Computed values

rSCAN gives Rb2ZnNiCl6 in #164 (remark: doubtful: it includes the strain energy of another functional's geometry) a formation energy of -1.6 eV per atom.
DFT-PBE gives Re3Ir in I4/mmm a mean density of states in a window of roughly ±0.2 eV centred on E_F of 0.751 states/eV per atom and a mean Fermi speed of 5.658 10⁵ m/s.
DFT-PBEsol predicts that a two-dimensional crystal of BN (boron nitride) has an ionisation energy of 5.9 eV.
MACE-MPA-0 (machine-learned potential) predicts that ordered GeS0.25Se0.25Te0.5 in #12 has an isotropic shear modulus μ (Hill approximation) of 32.54 GPa and an E_Hill of 81.82 GPa.
DFT-PBEsol predicts that GaSb11 in Cm has a density of 6.822 g/cm³, an average distance from each atom to its closest neighbor of 2.873 Å, a lattice parameter a of 18.34 Å, a lattice parameter b of 6.025 Å, a unit-cell parameter c of 6.213 Å and a β (conventional cell) of 92.68 degrees.
DFT-PBEsol predicts that Ba3Ru2O7 in I4/mmm (-1% uniaxial strain along [001]) has a spin polarisation of the electronic states near the Fermi level of -12.13 %, an E_strained − E_unstrained of 0.296 meV/atom and a σ (uniaxial, tension positive) of -0.642 GPa.
r²SCAN+D3(BJ) gives TaWS4 in #187 ((0001)-plane biaxial strain: -1.5%) a V/N of 18 Å3/atom.
DFT-r2SCAN predicts that SnSSe in #9 (uniaxial strain ε = -0.8% along [010]) has a lattice parameter a of 8.445 Å, a lattice parameter b of 8.463 Å, a unit-cell parameter c of 6.564 Å, a density of 4.158 g/cm³, an average distance from each atom to its closest neighbor of 2.458 Å and a shortest bond length from Se to its first coordination sphere of 2.539 Å.
HSEsol gives CsNiCl3 (cesium nickel chloride) in #194 a net magnetization of 0.4 Bohr magnetons per atom.
r²SCAN+D3(BJ) predicts that Mo2S3Se in P-3m1 has a computed direct gap E_g,dir of 1.019 eV.
r²SCAN+rVV10 gives KAlRu2O6 in #44 ((001)-plane biaxial strain: +1%) (remark: doubtful: the average over energy may be far from the value at the Fermi level itself, and can even change the other way) a mean density of states in a window of roughly ±0.2 eV centred on E_F of 0.594 states/eV per atom.
DFT-PBE gives orthorhombic tridymite (SiO2) in C2221 (+2% biaxial strain in the (001) plane) a lattice parameter a of 5.144 Å, a lattice parameter b of 9.075 Å, a unit-cell parameter c of 8.403 Å, a density of 2.035 g/cm³, an average distance from each atom to its closest neighbor of 1.621 Å and a shortest bond length from Si to its first coordination sphere of 1.616 Å. Experiment gives SiO2 (C2221) a = 5.034, b = 8.755, c = 8.212 Å (diffraction, on the paper's own axes). Experiment gives unstrained SiO2 (α-tridymite, C2221) a density of 2.26 g/cm³.
DFT-PBE gives fcc iridium a V/N of 14 Å3/atom. In experiments on it, the volume is 14.15 Å³/atom (diffraction).
DFT-PBEsol gives Cd2Si2Sb3I3 in #8 a mean density of states in a window of roughly ±0.2 eV centred on E_F of 0.340 states/eV per atom.
DFT-r2SCAN gives a two-dimensional crystal of Sb2SeTe2 an ionisation energy of 5.2 eV.
DFT-PBEsol predicts that AgCuCl2 in #166 (at 8 GPa) has a V/N of 16 Å3/atom.